DFT results

Formula & Space group & System & Functional & Remark & Result & experimental value \\
\hline
tetragonal Ba2Cu3Se2O2 (100) & #139 & 8.0 Å thick & hybrid DFT (HSE06) & doubtful & work function 4.65 eV & - \\
tetragonal FePt2Zn intermetallic & #123 & substitutional chromium impurity at the iron site, 1/8 substitution & SevenNet-0 (machine-learned potential) & - & substitution energy -0.50 eV & - \\
orthorhombic HfAu5 intermetallic & #65 & (100) facet, 13.0 Å thick & DFT (r2SCAN) & doubtful & density of states within about 0.2 eV of the Fermi level 0.432 states/eV per atom & - \\
rhombohedral Ba2Mg17 intermetallic & #166 & substitutional calcium impurity at the barium site, 1/4 substitution & AM05 & - & density of states within about 0.4 eV of the Fermi level 0.504 states/eV per atom & - \\
tetragonal lanthanum uranium arsenide LaUAs2 (110) & #123 & 8.8 Å thick & PBEsol+D3(BJ) & - & density of states within about 0.2 eV of the Fermi level 2.023 states/eV per atom; spin polarisation near the Fermi level 80.20 %; largest spin moment on one atom 2.173 μB & - \\
epsilon-Ag3Sn (100) & - & 9.6 Å thick & DFT-PBEsol & - & density of states within about 0.2 eV of the Fermi level 0.271 states/eV per atom & - \\
orthorhombic K2CdSn intermetallic & #63 & neutral missing tin atom, supercell size: 32 atoms, reference: pure elements & r2SCAN+D3(BJ) & doubtful & formation energy 1.82 eV & - \\
cubic ZnCu intermetallic & #227 & - & optPBE-vdW & - & volume 13.4 Å³/atom & ZnCu (Pm-3m): volume 12.77 Å³/atom (diffraction) \\
spinel Mg2GeO4 & - & substitutional silicon impurity at the oxygen site, 1/32 substitution & r2SCAN+rVV10 & doubtful & computed widest gap near the Fermi level 1.498 eV & Mg2GeO4 (spinel, Fd-3m): optical gap 5.1 eV (film, spectroscopic ellipsometry) \\
tetragonal uranium nickel arsenide UNi2As2 (100) & #129 & 4.1 Å thick & BEEF-vdW & doubtful & work function 4.66 eV & - \\
rhombohedral francium rubidium silver antimonide FrRb2Ag3Sb2 & #166 & neutral missing francium atom, 32-atom host supercell & DFT (r2SCAN) & doubtful & net spin moment of the cell 0.971 μB & - \\
orthorhombic Y2ScRh3 intermetallic & #65 & - & DFT-PBEsol & doubtful & density of states within about 0.2 eV of the Fermi level 0.404 states/eV per atom & - \\
monoclinic rubidium thallium sulfide RbTlS (110) & #12 & 12.6 Å thick & DFT (LDA) & - & ionization potential 3.67 eV & - \\
eta-Ti3N2 & #166 & substitutional carbon impurity at the nitrogen site, 1/14 substitution & DFT-PBEsol & - & density of states within about 0.4 eV of the Fermi level 0.554 states/eV per atom & - \\
tetragonal scandium nickel arsenide ScNi4As2 (001) & #136 & 7.4 Å thick & DFT-PBEsol & - & work function 4.67 eV & - \\
orthorhombic nickel tin antimonide Ni3Sn2Sb (110) & #63 & 5.9 Å thick & DFT-PBEsol & - & work function 4.49 eV & - \\